DFT results

## LaLuAl2O6 (space group P4/mmm, No. 123), pressure: 10 GPa
PBEsol results
volume: 9.8 Å³ per atom

## ordered Hf0.8Zr0.2N (space group R-3m, No. 166), pressure: 9 GPa
PBEsol results
volume: 11.1 Å³ per atom

## Na8Ti3SnO12 (space group C2, No. 5), pressure: 2 GPa
PET-MAD-S 1.6+D3(BJ) (machine-learned potential) results
volume: 10.7 Å³ per atom

## Ba2ZrTiO6 (space group Fm-3m, No. 225), -0.5% uniaxial deformation along [001]
PBEsol results
volume: 13.5 Å³ per atom

## tetragonal PbTiO3, -1.5% uniaxial deformation along [001]
PBE results
remark: doubtful: it relaxed to a cell whose proportions differ from the given one's by over 8%
volume: 13.9 Å³ per atom
expt.: unstrained PbTiO3 (P4mm): volume = 12.67 Å³/atom (158 K, diffraction)

## ordered ReS0.5Se1.5 (space group P3m1, No. 156)
PBE+D3(BJ) results
volume: 18.3 Å³ per atom

## ordered Ge0.375Si0.625 (space group Amm2, No. 38), -1.6% uniaxial deformation along [010]
Tersoff (force field) results
volume: 20.8 Å³ per atom

## ordered Al0.5In1.5O3 (space group R3, No. 146), under biaxial strain of -0.8% in the (0001) plane
PBE results
volume: 11.8 Å³ per atom

## WGe2 (space group P6222, No. 180)
r²SCAN results
volume: 15.1 Å³ per atom

## Zr2Nb2MoC5 (space group R-3m, No. 166)
r²SCAN results
volume: 11.7 Å³ per atom

## PtNi5Si3 (space group Amm2)
PBEsol results
volume: 11.6 Å³ per atom

## Ga3AlP4 (space group P-4m2)
LDA results
volume: 19.8 Å³ per atom

## Zr4CN (space group P2/c)
SevenNet-0 (machine-learned potential) results
volume: 17.2 Å³ per atom

## Sc5In2N7 (space group C2/m), -1.6% biaxial strain in the (010) plane
SevenNet-0 (machine-learned potential) results
volume: 11.6 Å³ per atom

## AuCuV2Te4 (space group P-6m2, No. 187)
PET-OMat-S (machine-learned potential) results
volume: 27.8 Å³ per atom

## CrNbO4 (space group Cmmm, No. 65), +2.25% uniaxial deformation along [010]
MACE-MPA-0 (machine-learned potential) results
volume: 11.5 Å³ per atom

## ordered Hf0.5Ti0.5O2 (space group P-4m2, No. 115)
PET-OMat-S (machine-learned potential) results
volume: 10.7 Å³ per atom

## α′-CoFe
PBE results
volume: 11.6 Å³ per atom
expt.: volume = 11.66 Å³/atom (diffraction)

## AuAgIn3 (space group C2, No. 5)
PBE results
volume: 24.3 Å³ per atom

## Mg2TiGeO6 (space group R3), -0.5% biaxial strain in the (0001) plane
rigid-ion Morse (force field) results
volume: 10.2 Å³ per atom

## Pb2Sn8Se5Te5 (space group Cm, No. 8), under biaxial strain of -2.4% in the (001) plane
PET-MAD-S 1.6 (machine-learned potential) results
volume: 30.1 Å³ per atom

## AlSe (space group C2/m)
LDA results
volume: 24.6 Å³ per atom

## GaBN2 (space group P-62m, No. 189), pressure: 2 GPa
r²SCAN+rVV10 results
volume: 10.7 Å³ per atom

## ordered W0.5Mo0.5N (space group Pmm2, No. 25), -1.5% uniaxial deformation along [100]
r²SCAN results
volume: 10.1 Å³ per atom

## CdZnGeO4 (space group Imma, No. 74), under biaxial strain of +0.5% in the (010) plane
PBEsol results
volume: 11.6 Å³ per atom

## cubic SrTiO3, under biaxial strain of +2% in the (001) plane
PET-MAD-S 1.6 (machine-learned potential) results
volume: 12.3 Å³ per atom
expt.: unstrained SrTiO3 (Pm-3m): volume = 11.91 Å³/atom (diffraction)

## YGaAl6O12 (space group P1, No. 1)
PBE results
volume: 10.7 Å³ per atom

## TiNb2TaO8 (space group Pm), +0.8% biaxial strain in the (010) plane
r²SCAN results
volume: 11.6 Å³ per atom

## Al3B5N8 (space group Pmm2), at 1.5 GPa
rev-vdW-DF2 results
volume: 9.9 Å³ per atom

## Y2O3 (space group Pbcn, No. 60)
MACE-MPA-0 (machine-learned potential) results
volume: 14.5 Å³ per atom
expt.: Y2O3 (Ia-3): volume = 14.90 Å³/atom (295 K, diffraction)

## face-centered cubic Ni
AM05 results
volume: 10.3 Å³ per atom
expt.: volume = 10.94 Å³/atom (293 K, diffraction)

## Se (space group C2/m, No. 12), pressure: 1 GPa
PBE+D3(BJ) results
volume: 21.6 Å³ per atom
expt.: Se (P21/c) at ambient pressure: volume = 29.81 Å³/atom (299 K, diffraction)